Calculated properties

crystal	space group	system	functional	remark	result	measured
tetragonal HfO$_{2}$(100) surface	-	film thickness 16.2 Å	rev-vdW-DF2	-	computed smallest direct gap 3.563 eV	bulk HfO2 (phase not stated): smallest direct gap = 5.9 eV
trigonal ordered CdS$_{0.5}$Se$_{0.5}$	P3m1	-	PBE	-	lattice constant a 4.291 Å; lattice constant c 7.007 Å; density 4.992 g/cm³; mean distance to the nearest neighbour 2.600 Å; shortest distance between two atoms 2.572 Å	-
GaSe	-	neutral v$_\text{Se}$ in a sheet, periodic cell with 36 atoms	r2SCAN	-	computed widest gap near the Fermi level 1.058 eV; computed gap between filled and empty levels 1.058 eV	-
tetragonal Pt$_{2}$Cd$_{3}$InZn$_{2}$	I4mm	-	PET-MAD-S 1.6 (machine-learned potential)	-	bulk modulus 101 GPa	-
C49 TiSi$_{2}$	-	-	PBE	-	density of states within about 0.2 eV of the Fermi level 0.272 states/eV per atom	-
rhombohedral AgAl$_{6}$	R$\bar{3}$	-	PET-MAD-S 1.6 (machine-learned potential)	-	formation energy 0.00 eV/atom	-
rhombohedral BaScAlB$_{2}$O$_{7}$	R3	-	PBE	-	volume 16.5 Å³/atom	-
orthorhombic Sn$_{4}$Si$_{3}$GeO$_{16}$	Imm2	-	PBE	-	lattice constant a 6.480 Å; lattice constant b 6.506 Å; lattice constant c 11.96 Å	-
tetragonal ordered W$_{0.5}$Mo$_{0.5}$Si$_{2}$(001) surface	I4$_{1}$/amd	film thickness 7.8 Å	PBE	doubtful: it includes the strain energy of another functional's geometry	surface energy 2.40 J/m2	-
cubic Pt$_{7}$Au	Fm$\bar{3}$m	-	SevenNet-l3i5 (machine-learned potential)	-	shear modulus (Hill average) 50.31 GPa; Young's modulus (Hill average) 140.6 GPa; elastic constant C11 267.9 GPa; elastic constant C12 207.6 GPa; elastic constant C44 70.90 GPa; highest zone-centre vibration of the computed cell 153.5 cm⁻¹	-
hexagonal TaAl(11$\bar{2}$0) surface	P$\bar{6}$m2	film thickness 4.4 Å	PBE	-	work function 3.86 eV	-
cubic ZrPtSi(110) surface	F$\bar{4}$3m	film thickness 10.7 Å	PBEsol	doubtful: the gap is so narrow that the bands may be crossed or inverted	computed smallest direct gap 0.199 eV	-
rhombohedral AgCrSe$_{2}$	R3m	-	PBE0	-	computed widest gap near the Fermi level 1.542 eV; computed gap between filled and empty levels 1.542 eV; largest spin moment on one atom 3.234 μB	band gap = 0.5 eV (ordered layered phase, single crystal, optical conductivity from reflectivity), ordered moment = 2.55 μB (for Cr, powder neutron diffraction)
zinc-blende ZnS(110) surface	F$\bar{4}$3m	film thickness 17.0 Å	PBE0@PBE	-	computed smallest direct gap 4.262 eV	bulk ZnS (zinc blende, F-43m): band gap = 3.7 eV
zinc-blende Si$_{0.5}$Ge$_{0.5}$(110) surface	-	H-passivated thin film, t = 3.9 Å	HSE06	-	computed smallest direct gap 2.916 eV	-
rhombohedral Sb$_{2}$SeTe$_{2}$	R$\bar{3}$m	sheet, 1L	LDA	-	cleavage energy 0.42 J/m2	-
orthorhombic WNbO$_{4}$	Cmmm	-	optB88-vdW	doubtful: it includes the strain energy of another functional's geometry	formation energy -2.39 eV/atom	-
orthorhombic ordered PtGe$_{0.5}$Si$_{0.5}$(100) surface	Pmn2$_{1}$	film thickness 3.7 Å	PBE	-	work function 4.83 eV	-
InGa3S4	P3m1	Cd substituting for In, 1 in 4	HSE03	-	computed widest gap near the Fermi level 1.576 eV; computed gap between filled and empty levels 0.000 eV	-
MoSiC2	P3m1	Nb substituting for Mo, 5.56% Nb	PBE	-	density of states within about 0.4 eV of the Fermi level 0.336 states/eV per atom	-
trigonal Sc$_{2}$Ge$_{2}$Te$_{5}$	P$\bar{3}$m1	neutral v$_\text{Te}$ (next to 3 Ge and 3 Sc), 36-atom supercell, referenced to the pure elements	LDA	doubtful: it includes the strain energy of another functional's geometry	formation energy 2.73 eV	-
Ba2Bi3	Immm	(010) surface, 3.9 Å film	PBEsol	-	work function 4.17 eV	-
rhombohedral InSe	-	sheet, 2-layer	PBE+D3(BJ)	-	cleavage energy 0.32 J/m2	-
demicheleite-(I) (BiSI)	Pnma	(010) surface, 6.2 Å film	HSE06@PBE	-	computed smallest direct gap 2.381 eV	bulk BiSI (Pnma): smallest direct gap = 1.63 eV (room-temperature photoluminescence peak)
Sc4AlN5	Immm	(010) surface, 6.6 Å film	PBEsol	-	computed smallest direct gap 0.376 eV	-
orthorhombic ordered Ge$_{0.125}$Si$_{0.875}$	Amm2	neutral v$_\text{Si}$ (site 1 of 5), supercell size: 32 atoms, chemical potential limit: Si-rich	PBE	doubtful	formation energy 3.18 eV	-
trigonal MgAl$_{2}$H$_{8}$	P$\bar{3}$m1	sheet, 1L	PBE+D3(BJ)	-	electron affinity 3.12 eV	-
orthorhombic PdTa$_{2}$Se$_{5}$	Cmcm	sheet, 1L	PBE+D3(BJ)	-	cleavage energy 0.51 J/m2	-
rhombohedral MgZnHf$_{2}$O$_{6}$	R3	neutral v$_\text{Hf}$ (site 2 of 2), 40-atom supercell, referenced to the pure elements	PBEsol	doubtful: it includes the strain energy of another functional's geometry	formation energy 15.91 eV	-
rhombohedral BiSbSe$_{2}$Te	R3m	neutral Bi$_\text{Sb}$, periodic cell with 35 atoms	PBE+D3(BJ)	-	mean outward shift of the defect site's first shell of neighbours 0.059 Å; largest shift of a host atom 0.094 Å	-
CuO	-	(101) film, film thickness ~8 Å	PBE	-	lattice constant a 2.949 Å; lattice constant b 5.935 Å; mean distance to the nearest neighbour 1.877 Å; height between the outermost atoms 6.165 Å	-
tetragonal CaLaAlO$_{4}$(100) surface	I4mm	film thickness 9.3 Å	r2SCAN	-	mean distance to the nearest neighbour 2.020 Å; distance between the film's outermost nuclei 7.720 Å; shortest distance between two atoms 1.789 Å	-